Formula	Space group	Case	Functional	Result	observed
Ti2MnFeCo4	P4/mmm	no spin	r2SCAN meta-GGA	density 8.16 g/cm³; cohesive energy 4.39 eV/atom; states at Fermi level 1.337 per eV per atom	-
tetragonal Lu2MgSn2	I4/mmm, No. 139	-	r2SCAN meta-GGA	density 7.81 g/cm³; energy above competing phases 85 meV/atom; cohesive energy 3.90 eV/atom; states at Fermi level 0.48 per eV per atom	-
orthorhombic TlF	Pnma, No. 62	-	optB86b-vdW	volume 22 Å³ per atom	TlF (Pma2): volume = 20.52 Å³/atom (diffraction)
orthorhombic Hf2ON2	Pbcn, No. 60	-	r²SCAN+rVV10	volume 12 Å³ per atom	-
RbYO2	P63/mmc	-	HSE06 hybrid DFT	net moment 0.0 μB per atom	-
tetragonal Mo5SiP2	I4/mcm, No. 140	-	DFT (PBE)	net moment 0.0 μB per atom	-
tetragonal Zr4RhCu	I422, No. 97	-	r2SCAN meta-GGA	volume 19 Å³ per atom	-
Lu7Ru2Te2	Imm2	no spin	r2SCAN meta-GGA	volume 25 Å³ per atom	-
vacancy-ordered double perovskite Rb2PtBr6	Fm-3m, No. 225	-	r2SCAN meta-GGA	computed band gap 1.4 eV	-
Co2NiPd	P4/nmm	double counting: fixed, kelvin: 600	PBEsol+DMFT at 600 K with a fixed double counting	magnetic ions' share of the states at the poorer edge of the gap by DMFT, taken as 0 if there is no gap or a wide band sets it 0.0 %	-
tetragonal BaFeO3	I4/mcm, No. 140	-	r²SCAN+U	density 6.43 g/cm³; energy above competing phases 46 meV/atom; states at Fermi level 0.18 per eV per atom	BaFeO3 (perovskite type): density = 6.303 g/cm³ (X-ray cell volume)
orthorhombic MnUF7	Imma, No. 74	-	r²SCAN+U	computed least direct gap 0.99 eV	-
cubic RbK2FeF6	Fm-3m, No. 225	start: r²SCAN	spin-polarised G0W0 from r²SCAN (with PBE+U's spin-orbit coupling added)	band gap by G0W0 from r2SCAN with spin-orbit coupling 6.79 eV; splitting of the conduction edge between the spins by G0W0 from r2SCAN with spin-orbit coupling 0.94 eV; margin from the conduction edge up to the lowest empty d level by G0W0 from r2SCAN with spin-orbit coupling 0.00 eV	-
MgNiH2	P4/mmm	-	r2SCAN meta-GGA	net moment 0.0 μB per atom	-
orthorhombic NaAuIn2	Cmcm, No. 63	-	r2SCAN meta-GGA	Bader charge of Au -1.19 e	-
hexagonal MgIn3	P63/mmc, No. 194	-	DFT (PBE)	density 5.96 g/cm³; energy above competing phases 22 meV/atom; cohesive energy 2.14 eV/atom; states at Fermi level 0.51 per eV per atom	-
orthorhombic MgCrN2	Pna21, No. 33	-	r2SCAN meta-GGA	net moment 0.5 μB per atom	-
monoclinic Na4Bi2HgO8	P2/m, No. 10	-	r2SCAN meta-GGA	net moment 0.0 μB per atom	-
orthorhombic Ta3W3B2P4	Amm2, No. 38	spin-restricted	DFT (PBE)	energy of formation -0.6 eV per atom	-
hexagonal TaFeP	P-62m, No. 189	-	r2SCAN meta-GGA	largest atomic moment 1.85 μB; magnetisation 0.00 T; size of the spin polarisation at Fermi level 0.0 %; lead of parallel spins over the best other order -32 meV per magnetic atom	-
rhombohedral TmFe2O4	R-3m, No. 166	-	r2SCAN meta-GGA	energy of formation -2.4 eV per atom	-
orthorhombic Li2NiO3	Immm, No. 71	-	HSE06 hybrid DFT	computed band gap 0.0 eV	-
Ni3O3F	R-3m	-	r²SCAN+U	volume 10 Å³ per atom	-
orthorhombic Ba2Sn	Pnma, No. 62	-	DFT (PBE)	net moment 0.0 μB per atom	-
KCuF6	R-3	-	HSE06 hybrid DFT	computed band gap 2.8 eV	-
monoclinic LiFeMoO4Cl	P21/m, No. 11	-	r²SCAN+U	density 3.47 g/cm³; energy above competing phases -5 meV/atom	-
rhombohedral HBO	R-3c, No. 167	-	DFT (PBE)	volume 18 Å³ per atom	-
tetragonal CoMnO4	I41md, No. 109	-	r²SCAN+U	largest altermagnetic splitting 0.32 eV; mean altermagnetic splitting 0.049 eV; lead of the best altermagnetic order over the best other 1.0 meV per magnetic atom	-
trigonal Tl3Ag(SeO3)2	P-3m1, No. 164	-	r²SCAN+rVV10	computed band gap 3.0 eV	-
trigonal Y3Au7In2	P-3m1, No. 164	-	r2SCAN meta-GGA	density 12.55 g/cm³; cohesive energy 4.18 eV/atom; states at Fermi level 0.42 per eV per atom	-
vacancy-ordered double perovskite K2PdCl6	Fm-3m	-	r²SCAN+rVV10	net moment 0.0 μB per atom	-
tetragonal CsMn2Sb2	I4/mmm, No. 139	-	DFT (PBEsol)	largest atomic moment 3.13 μB; magnetisation 0.00 T; size of the spin polarisation at Fermi level 0.0 %; lead of parallel spins over the best other order -154 meV per magnetic atom	-